DFT results

KCdSb (P4/nmm, tetragonal) by DFT-r2SCAN → cell volume per atom 32 Å3/atom
ilmenite NaSbO₃ by r²SCAN, of the electrons alone, at long wavelengths → refractive index 1.761, birefringence 0.206; vs experiment: refractive index 1.75 (powder, commercial grade, about 95% pure), size of the birefringence 0.21 (at 589 nm, optically negative, rotary compensator)
FrB₃O₅ (P4₁, tetragonal) by DFT-r2SCAN → calculated band gap 4.8 eV
GaSn₂Br₄Cl (I4/mcm, tetragonal) by r²SCAN, averaged at 300 K → average effective mass of holes 1.97 m_e
Cs₃Sb₂I₉ (P3̄m1, trigonal) by r²SCAN+rVV10 → cell volume per atom 45 Å3/atom; vs experiment: volume 45.73 Å³/atom (diffraction)
ScAlO₃ (C2/m, monoclinic) by DFT-r2SCAN → ρ_calc 3.55 g/cm^3, formation energy ΔEcp relative to the most competing phases 29 meV per atom, E_coh 6.78 eV per atom; vs experiment: ScAlO3 (perovskite, Pnma): density 4.28 g/cm³
TiAl3-type HfGa₃ by DFT-PBEsol → intrinsic resistivity at 300 K 11 μΩ·cm
HoOBr (P4/nmm, tetragonal) by DFT-r2SCAN → high-frequency dielectric constant 3.90
ScGa₃Al₂ (P3̄m1, trigonal) by DFT-r2SCAN → magnetic moment 0.0 μB/atom
La₂GeI₂ (R3̄m, rhombohedral) by r²SCAN+D4 → cell volume per atom 38 Å3/atom; vs experiment: volume 37.51 Å³/atom (diffraction)
LaZr2Os5Ir (I4mm) by DFT-r2SCAN (remark: the magnetic order is undecided) → maximum on-site magnetic moment 0.41 Bohr magnetons, magnetisation μ0M 0.04 T, magnitude of the spin polarisation P at the Fermi energy 11 %, energy change from FM to the most stable non-FM ordering 0.0 meV per magnetic atom
Sr3UO6 (R3), temperature: 300 by Boltzmann equation in PET-OMat, on a structure that the potential relaxed and DFT didn't → off-diagonal share of the lattice thermal conductivity at room temperature in an MLIP-based BTE calculation 11 %, Γ_4ph/Γ_total of heat-carrying modes (300 K, BTE, ML potential) 5 %, Λ at κ_cum/κL = 0.5 (MLP-based phonon BTE, 300 K) 35.4 nm
Li₃Au₃GeBi₂ (Imm2, orthorhombic) by DFT-r2SCAN → enthalpy of formation -0.4 eV per atom
Bi₂Mn₂Te₅ (P3̄m1, trigonal) by r²SCAN+rVV10 → enthalpy of formation -0.4 eV per atom
Ga2SiF6 (P-3m1) by r²SCAN+rVV10 → cell volume per atom 13 Å3/atom
K₂AuNbO₄ (Amm2, orthorhombic) by r²SCAN+rVV10 → enthalpy of formation -2.1 eV per atom
VH2 (I4/mmm) by r²SCAN+rVV10 → maximum on-site magnetic moment 1.29 Bohr magnetons, magnetisation μ0M 0.00 T, magnitude of the spin polarisation P at the Fermi energy 0.0 %, energy change from FM to the most stable non-FM ordering -125 meV per magnetic atom
B2 AgZn by DFT-PBEsol → logarithmic average phonon frequency ω_log 9.1 meV, λep⟨(ħω)²⟩ 56 meV²
NH₄OF₅ (Fmm2, orthorhombic) by rev-vdW-DF2 → enthalpy of formation -1.3 eV per atom
SbSeCl (Pnma, orthorhombic) by DFT-r2SCAN → hole effective mass in the heaviest direction 1.85 m_e, hole density-of-states effective mass 1.56 m_e, splitting between the top two valence bands at the VBM 0.60 eV, minimum energy spacing between the highest and second-highest valence bands near the band edge 0.26 eV
K₂Pd(CN)₄ (I4₁/amd, tetragonal) by PBE0 → magnetic moment 0.0 μB/atom
gamma-GeSe by r²SCAN+D4 → minimum energy spacing between the highest and second-highest valence bands near the band edge 0.52 eV, lowest hole effective mass in any crystal direction 0.40 m_e, hole effective mass in the heaviest direction 0.66 m_e, splitting between the top two valence bands at the VBM 1.05 eV, average in-plane electron effective mass 0.26 m_e
BaAuSF (P4/nmm, tetragonal) by r²SCAN+rVV10 → ρ_calc 7.82 g/cm^3, formation energy ΔEcp relative to the most competing phases 174 meV per atom, E_coh 4.62 eV per atom
GeSF₂ (I4̄m2, tetragonal) by r²SCAN+D4 → ρ_calc 3.42 g/cm^3, formation energy ΔEcp relative to the most competing phases 65 meV per atom